DFT results

Within r2SCAN, alpha-K2CO3 (remark: doubtful) is found to have a direction-averaged hole mass mh (harmonic mean) of 3.257 m₀.
LaPt5 in P6/mmm (-0.8% uniaxial strain along [1-100]) was studied in r2SCAN (remark: doubtful), where its N(E) within ~0.2 eV of EF equals 0.686 states/eV per atom.
Within PBE, fluorite-type SnO2 in Fm-3m (at 3 GPa) (remark: doubtful) is found to have a cell length a of 5.116 angstrom.
A sheet of PbO (-1.5% uniaxial strain in its plane, at right angles to a shortest lattice vector) was studied in PBE, where its electron affinity (EA) equals 2.0 eV.
Within vdW-DF-C09, orthorhombic Al3TaLaSr3O12 in Amm2 is found to have an atomic volume of 11 Å3/atom.
Within PBEsol, tetragonal MoPbO2S in P4/mmm is found to have a calculated E_gap of 0.0 eV.
trigonal Zn3S2Se in P3m1 was studied in PET-OMat-S (machine-learned potential), where its atomic volume equals 21 Å3/atom.
monoclinic ZrSSe in P2/m was studied in PET-OMat-S (machine-learned potential) (remark: doubtful: it includes the strain energy of another functional's geometry), where its enthalpy of formation equals -1.4 eV per atom.
Within TPSS, cubic ZrO2 is found to have a calculated lowest direct band-gap energy E_dir of 3.818 eV. Experimentally, ZrO2 (monoclinic, P21/c) has a smallest direct gap of 5.3 eV (electron energy loss spectroscopy).
orthorhombic WTi in Cmmm (+2.4% uniaxial strain along [001]) was studied in PBE, where its N(E) within ~0.2 eV of EF equals 1.456 states/eV per atom, its mean Fermi velocity ⟨vF⟩ equals 3.852 10⁵ m/s, its strain-induced change in total energy equals 5.141 meV/atom and its uniaxial stress (tension positive) equals 4.639 GPa.
cubic Rh2Sb in Fm-3m was studied in MACE-MPA-0 (machine-learned potential), where its atomic volume equals 18 Å3/atom. Measurements on Rh2Sb (Pnma) find a volume of 15.89 Å³/atom (diffraction).
Within PW91, monoclinic V2Ti2Si3Ge in Pm (+2.4% uniaxial strain along [100], other dimensions held) is found to have a N(E) within ~0.2 eV of EF of 0.714 states/eV per atom.
A sheet of Hf3S4Se2 (+0.5% uniaxial strain in its plane, at right angles to a shortest lattice vector) was studied in SevenNet-0 (machine-learned potential), where its strain-induced change in total energy equals 0.172 meV/atom and its uniaxial stress (tension positive) equals 0.281 N/m.
Within GFN1-xTB (tight binding), rock salt AgCl (+1.5% uniaxial strain along [110]) is found to have a strain-induced change in total energy of 0.150 meV/atom and a uniaxial stress (tension positive) of 0.157 GPa.
orthorhombic Sn2SSe in Amm2 (-1% biaxial strain in the (001) plane) was studied in LDA, where its strain-induced change in total energy equals 2.071 meV/atom and its mean in-plane stress (negative in compression) equals -1.351 GPa.
hexagonal Co3CrNb2 in P63/mmc was studied in r2SCAN, where its enthalpy of formation equals 0.0 eV per atom.
tetragonal Co2GdSi2 in I4/mmm was studied in PBE, where its magnetic moment per atom equals 1.4 μB per atom.
Within MACE-MPA-0+D3(BJ) (machine-learned potential), hexagonal CdS in P63/mmc is found to have an atomic volume of 20 Å3/atom. Experimentally, CdS (F-43m) has a volume of 24.81 Å³/atom (diffraction).
tetragonal CrMgO4 in I41/amd was studied in RPBE, where its direction-averaged hole mass mh (harmonic mean) equals 3.709 m₀.
Within MACE-MPA-0 (machine-learned potential), trigonal ZnMgO2 in P3m1 (+2% biaxial strain in the (11-20) plane) (remark: without LO-TO splitting) is found to have a highest Γ-point phonon frequency of 493 cm⁻¹.
Within SevenNet-l3i5 (machine-learned potential), AlNbO4 in I-4m2 is found to have an enthalpy of formation of -2.7 eV per atom.
A-type Y2O3 was studied in HSE06, where its calculated E_gap equals 5.8 eV. As measured, Y2O3 (cubic, Ia-3) has a band gap of 5.6 eV.
Within r2SCAN, orthorhombic VHfN2 in Ama2 (remark: doubtful: it includes the strain energy of another functional's geometry) is found to have an enthalpy of formation of -1.5 eV per atom.
Within MEAM (force field), Cu3Au-type PtNi3 (+1.5% biaxial strain in the (001) plane) is found to have an atomic volume of 12 Å3/atom.
orthorhombic TaScO4 in Cmmm (on the lattice of AlTaO4) was studied in PBE, where its mean distance to the closest neighbouring atom equals 1.941 angstrom and its average Sc-site bond length (6 nearest neighbors) equals 2.005 angstrom.
monoclinic Sn2C3Si3 in Cm (+0.75% uniaxial strain along [001]) was studied in LDA, where its N(E) within ~0.2 eV of EF equals 0.146 states/eV per atom, its strain-induced change in total energy equals 0.698 meV/atom and its uniaxial stress (tension positive) equals 1.531 GPa.
Within r2SCAN+rVV10, orthorhombic InNi2Sb in Pmma is found to have a calculated E_gap of 0.0 eV.
monoclinic Sn2PbBaS4 in C2/m was studied in GW (G0W0 from PBE), where its calculated lowest direct band-gap energy E_dir equals 1.325 eV.
monoclinic Zn3CdSTe3 in Pm (-1% biaxial strain in the (001) plane) was studied in PBE, where its strain-induced change in total energy equals 1.423 meV/atom and its mean in-plane stress (negative in compression) equals -0.721 GPa.
Within HSEsol, 1T-HfSe2 in P-3m1 (+3% biaxial strain in the (0001) plane) is found to have a calculated E_gap of 1.0 eV. Measurements on unstrained HfSe2 (P-3m1) find a band gap of 1.31 eV (20 K, transmittance and thermoreflectance).
Within rev-vdW-DF2, PtP2SnSe6 in C2 (-0.5% uniaxial strain along [001]) is found to have a direction-averaged hole mass mh (harmonic mean) of 1.849 m₀, a strain-induced change in total energy of 0.082 meV/atom and a uniaxial stress (tension positive) of -0.138 GPa.
HfTi3Si3Ge in Pm (+3.6% biaxial strain in the (010) plane) was studied in rSCAN, where its calculated E_gap equals 0.0 eV.